With a learned potential, on a structure that the potential relaxed and DFT didn't, we obtain for tetragonal TlLaSe2 in P4/mmm a volume after relaxation with a machine-learning interatomic potential instead of DFT of 26.84 Å^3/atom, a ΔE_f with both energy and relaxation from an ML potential instead of DFT of -1.428 eV/atom and a ML-potential decomposition energy (negative if stable, structure relaxed by the potential and not by DFT) of 164 meV atom⁻¹.

With a learned potential, on a structure that the potential relaxed and DFT didn't, we obtain for orthorhombic CsCo2ClF5 in Ima2 a volume after relaxation with a machine-learning interatomic potential instead of DFT of 17.04 Å^3/atom, a ΔE_f with both energy and relaxation from an ML potential instead of DFT of -2.251 eV/atom and a ML-potential decomposition energy (negative if stable, structure relaxed by the potential and not by DFT) of 35 meV atom⁻¹.

Calculations on trigonal Be2VN3 in P-3m1 with a learned potential, on a structure that the potential relaxed and DFT didn't yield a volume after relaxation with a machine-learning interatomic potential instead of DFT of 7.99 Å^3/atom, a ΔE_f with both energy and relaxation from an ML potential instead of DFT of -0.836 eV/atom and a ML-potential decomposition energy (negative if stable, structure relaxed by the potential and not by DFT) of 250 meV atom⁻¹.

Calculations on NaMnF3 in R3 with a learned potential, on a structure that the potential relaxed and DFT didn't yield a volume after relaxation with a machine-learning interatomic potential instead of DFT of 13.07 Å^3/atom, a ΔE_f with both energy and relaxation from an ML potential instead of DFT of -2.984 eV/atom and a ML-potential decomposition energy (negative if stable, structure relaxed by the potential and not by DFT) of 16 meV atom⁻¹. When NaMnF3 (Pnma) is measured, the volume is 12.76 Å³/atom (diffraction).

Calculations on monoclinic CeY2O5 in Cm with a learned potential, on a structure that the potential relaxed and DFT didn't yield a volume after relaxation with a machine-learning interatomic potential instead of DFT of 14.35 Å^3/atom, a ΔE_f with both energy and relaxation from an ML potential instead of DFT of -3.838 eV/atom and a ML-potential decomposition energy (negative if stable, structure relaxed by the potential and not by DFT) of 88 meV atom⁻¹.

Calculations on Na6Si2O7 in C2 with a learned potential, on a structure that the potential relaxed and DFT didn't yield a volume after relaxation with a machine-learning interatomic potential instead of DFT of 12.61 Å^3/atom, a ΔE_f with both energy and relaxation from an ML potential instead of DFT of -2.436 eV/atom and a ML-potential decomposition energy (negative if stable, structure relaxed by the potential and not by DFT) of 63 meV atom⁻¹. Measurements on Na6Si2O7 (phase not stated) find a formation enthalpy of -3632 kJ/mol (298 K).

With a learned potential, on a structure that the potential relaxed and DFT didn't, we obtain for tetragonal NiPd2Au in P4/nmm a volume after relaxation with a machine-learning interatomic potential instead of DFT of 14.34 Å^3/atom, a ΔE_f with both energy and relaxation from an ML potential instead of DFT of -0.004 eV/atom and a ML-potential decomposition energy (negative if stable, structure relaxed by the potential and not by DFT) of 62 meV atom⁻¹.

With a learned potential, on a structure that the potential relaxed and DFT didn't, we obtain for orthorhombic NiAsS (nickel arsenic sulfide) in P21212 a volume after relaxation with a machine-learning interatomic potential instead of DFT of 16.93 Å^3/atom, a ΔE_f with both energy and relaxation from an ML potential instead of DFT of -0.336 eV/atom and a ML-potential decomposition energy (negative if stable, structure relaxed by the potential and not by DFT) of 95 meV atom⁻¹. Experiment gives NiAsS (P213) a volume of 15.34 Å³/atom (diffraction).